Computed values

C15 LaIr2
functional: r²SCAN+D4
formation energy: -0.78 eV per atom

Ag2Mo2O7 (silver dimolybdate) in P-1, triclinic
functional: B3LYP
remark: it relaxed far from the starting structure
formation energy: -1.62 eV per atom

BeSO4 in I-4
functional: SCAN
formation energy: -2.02 eV per atom
experiment: formation enthalpy = -1205.2 kJ/mol (298 K)

rock salt rubidium chloride
functional: revTPSS
formation energy: -2.01 eV per atom
experiment: formation enthalpy = -104.9 kcal/mol (298 K)

CsCl-type TmCd in Pm-3m
functional: B3LYP
formation energy: -0.35 eV per atom

spinel CuRh2S4 in Fd-3m, cubic
functional: PBE0
formation energy: -0.61 eV per atom

CrB-type YSi in Cmcm
functional: DFT-LDA
formation energy: -0.94 eV per atom
experiment: formation enthalpy = -135 kJ/mol (298 K)

CsCl-type HfRu
functional: r²SCAN+rVV10, corrected for spin-orbit coupling
formation energy: -0.88 eV per atom
experiment: formation enthalpy = -184 kJ/mol (by calorimetry)